formula & symmetry & case & method & remark & result & lab value \\
\hline
NiNb$_2$O$_6$ & P4$_2$/mnm, No. 136 & - & r²SCAN & - & maximum local magnetic moment 1.64 μ_B; magnetic polarization J 0.00 T; energy of the lowest non-ferromagnetic order relative to the ferromagnetic state -8 meV per magnetic atom & - \\
SrEr$_2$S$_4$ & Pnma, No. 62 & - & HSE & - & density ρ 5.44 g/cc; energy above the convex hull of competing phases -37 meV atom⁻¹ & density 5.47 g/cm³ (CaFe2O4 type, X-ray density) \\
(0001)-oriented Ag$_3$AsS$_3$ surface & R3c, No. 161 & - & r²SCAN & - & surface formation energy 0.31 J/m^2 & - \\
Ruddlesden-Popper K$_3$Mn$_2$F$_7$ & - & - & r2SCAN+U & - & bulk modulus 55 GPa & - \\
SrSiO$_3$ & Pm-3m, No. 221 & - & r²SCAN & - & volume per atom 9.8 Å3/atom & SrSiO3 (C2/c): volume 14.92 Å³/atom (293 K, diffraction) \\
In$_4$SnO$_7$ & Pmn2$_1$, No. 31 & - & G₀W₀@HSE06 & - & smallest direct quasiparticle gap from G0W0 on top of HSE06 3.82 eV; G0W0 offset of the lowest direct gap above the band gap (HSE06 starting point) 0.60 eV & - \\
MgAu2In2 & Pmmn & - & r²SCAN & - & magnetization M 0.00 μB/atom & - \\
NaHoCl$_4$ & P2/c, No. 13 & - & HSE & 4f levels left out & calculated band gap 6.19 eV & - \\
HgCo$_2$S$_4$ & Fd-3m, No. 227 & compare: mixture & DFT-LDA & - & LDA equilibrium volume 16.06 Å3/atom; E$_{form}$ calculated within the LDA -0.485 eV atom⁻¹ & - \\
(10-1)-oriented P$_4$O$_7$Se surface & P2$_1$/c, No. 14 & - & r2SCAN+rVV10 & - & surface formation energy 0.12 J/m^2 & - \\
(0001)-oriented LiAsTeO$_6$ surface & P-31c, No. 163 & - & r²SCAN & - & surface formation energy 0.26 J/m^2 & - \\
Ti2TcHg & P4/mmm & - & r²SCAN & - & magnetization M 0.00 μB/atom & - \\
B1 CeTe & - & - & r²SCAN & - & density ρ 6.64 g/cc; energy above the convex hull of competing phases -92 meV atom⁻¹; E$_{coh}$ 4.84 eV atom⁻¹ & - \\
ZnCrO(PO4) & C2/c & - & HSE & - & volume per atom 11.3 Å3/atom & - \\
HgCdO2 & C2/m & (100) surface & r2SCAN+rVV10 & - & surface formation energy 0.75 J/m^2 & - \\
Li$_2$Fe$_{12}$P$_7$ & P-6, No. 174 & - & r²SCAN & - & bulk modulus 130 GPa & - \\